First-principles data

## cubic iron silicide (Fe<sub>3</sub>Si) [Fm-3m, No. 225]
PET-OMat-S (machine-learned potential) results
volume: 10.9 Å³ per atom
experiment: volume = 11.34 Å³/atom (diffraction)

## monoclinic Sb<sub>4</sub>Se<sub>3</sub>Te<sub>3</sub>(010) surface [C2/m, No. 12], t<sub>film</sub> = 4.1 Å
GGA-PBEsol results
electron affinity: 3.56 eV

## rhombohedral Rb<sub>4</sub>MoSe<sub>3</sub>S [R3m, No. 160]
PET-OMat-S (machine-learned potential) results
shear modulus (Hill average): 6.50 GPa
Young's modulus (Hill average): 16.44 GPa
highest zone-centre vibration of the computed cell: 364.6 cm⁻¹
energy of mixing from Rb4MoS4 and Rb4MoSe4 in the P-43m structure: 0.064 meV/atom
Poisson's ratio (Hill average): 0.266
longitudinal speed of sound in a polycrystal: 2.418 km/s

## theta-Al2O3 [C2/m]
GGA-PBE results
calculated band gap: 4.43 eV
experiment: band gap = 7.4 eV (θ)